Simulation summary

With PBE0@PBE, we obtain for GaAl2P3 [I-4m2] a theoretical minimum vertical band gap of 3.221 eV. With HSE06@PBE, we obtain for Sn2BiTaO6 [Amm2] a theoretical minimum vertical band gap of 3.208 eV. Calculations on an atomically thin sheet of VS2 (-3% uniaxial strain in its plane, at right angles to a shortest lattice vector) with PBEsol yield a vacuum work function of 6.0 eV. With HSE03, we obtain for LaYCr2O6 [R3] (+2% uniaxial strain along [0001]) a theoretical electronic band gap of 4.1 eV. With PBEsol, we obtain for TbCo2Ni3 [Cmmm] (-2% biaxial strain in the (100) plane) a lattice parameter a of 4.781 Å, a unit-cell parameter b of 8.274 Å, a c of 3.841 Å, a density ρ of 9.897 g/cm³, a mean nearest-neighbour distance of 2.427 Å and a distance from terbium to the closest atom in its first coordination shell of 2.746 Å. Calculations on ZrPt2NiSi4 [Pm] with PBEsol yield a formation energy of -0.5 eV/atom. Calculations on VW [I41/amd] with PBEsol yield a total energy with respect to the Cmmm-ordered phase of 5.111 meV/atom. Calculations on olivine-type Mg2SnS4 (+2.4% uniaxial strain along [010]) with MACE-MPA-0 (machine-learned potential) yield a strain energy Es of 2.493 meV/atom and a longitudinal stress in uniaxial tension (+) or compression (−) of 1.477 GPa. Calculations on Hf4Zr3N7 [R-3m] with MACE-MPA-0 (machine-learned potential) yield a Hill-averaged shear modulus GH of 128.4 GPa, a Young's modulus (Voigt–Reuss–Hill average) of 331.6 GPa, a c11 of 430.5 GPa, a c12 of 172.7 GPa, a c13 of 193.7 GPa and a c33 of 396.7 GPa. With rigid-ion Morse (force field), we obtain for Ba2SrTi3O9 [Cmmm] (+1% biaxial strain in the (001) plane) a mean atomic volume of 13 Å3/atom. With PBE, we obtain for bcc Fe a mean atomic volume of 11 Å3/atom. As measured, it has a volume of 11.70 Å³/atom (8 K, diffraction). Calculations on tetragonal PbTiO3 with PBE (remark: doubtful: it relaxed to a cell whose proportions differ from the given one's by over 8%) yield a conduction-band effective mass of 0.96 m₀. With LDA, we obtain for CdZnS2 [P-4m2] (+2% uniaxial strain along [110], other dimensions held) a directional harmonic mean hole mass ⟨1/mh*⟩⁻¹ of 0.295 m₀, a strain energy Es of 2.084 meV/atom and a longitudinal stress in uniaxial tension (+) or compression (−) of 1.836 GPa. With revTPSS, we obtain for TiBiFe2O6 [R3] (+1.5% biaxial strain in the (0001) plane) a magnetic moment per atom of 0.0 μB per atom. With SevenNet-0 (machine-learned potential), we obtain for WAlB3 [Cm] a mean atomic volume of 10 Å3/atom. Calculations on monoclinic NaOH (-2% uniaxial strain along [100]) with PBE yield a strain energy Es of 1.183 meV/atom and a longitudinal stress in uniaxial tension (+) or compression (−) of -1.522 GPa. With PBE0@PBE, we obtain for MoOS [F-43m] (+3.6% shear strain between [001] and [110]) a magnetic moment per atom of 0.7 μB per atom. With GLLB-SC, we obtain for PbS [Fm-3m] (on the lattice of BaS) a conduction-band effective mass of 0.25 m₀. Experimentally, unstrained PbS (halite, Fm-3m) has an electron mass of 0.16 m_e (density-of-states). With PET-OMat-S (machine-learned potential), we obtain for Ba2TiVS6 [P-3m1] a mean atomic volume of 23 Å3/atom. Calculations on TiCo6Ge6 [P6/mmm] with LDA yield a density of states within about 0.4 eV of the Fermi energy of 0.811 states/eV per atom. Calculations on FeCo2Ni2 [I4/mmm] with MACE-MPA-0 (machine-learned potential) yield a mean atomic volume of 11 Å3/atom. With LDA, we obtain for hexagonal GaInO3 [P63/mmc] (remark: without LO-TO splitting) a maximum zone-center phonon frequency (no LO-TO splitting) of 671 cm^-1. With r2SCAN, we obtain for CuGaAl [F-43m] a wavenumber of the lowest-lying optical phonon at the Brillouin zone centre (negative if imaginary) of 192.7 cm^-1. With PBE, we obtain for 2H-GaP a mean atomic volume of 21 Å3/atom. In the lab, GaP (F-43m) shows a volume of 20.24 Å³/atom (diffraction). With MACE-MPA-0 (machine-learned potential), we obtain for IrCo3Si4 [R3] (-2% biaxial strain in the (0001) plane) a mean atomic volume of 11 Å3/atom. Calculations on TaGe [P63/mmc] with PBE yield a mean atomic volume of 22 Å3/atom. Calculations on CaMg14Zr [P-6m2] with LDA yield a mean atomic volume of 22 Å3/atom. Calculations on RbInS2 [I4/mcm] with r2SCAN yield a directional harmonic mean hole mass ⟨1/mh*⟩⁻¹ of 0.830 m₀. Calculations on ordered Sn0.375Ge0.625 [Pm] with r2SCAN yield a density of states within about 0.2 eV of the Fermi energy of 0.084 states/eV per atom. With PBE+D3(BJ), we obtain for a sheet of BiSbCl6 a CBM depth below vacuum of 4.3 eV. Calculations on ZrS [P63/mmc] with PBEsol yield a formation energy of -1.8 eV/atom. With PET-OMat-S (machine-learned potential), we obtain for Fe2Ni [I4/mmm] (at 3 GPa) a mean atomic volume of 11 Å3/atom.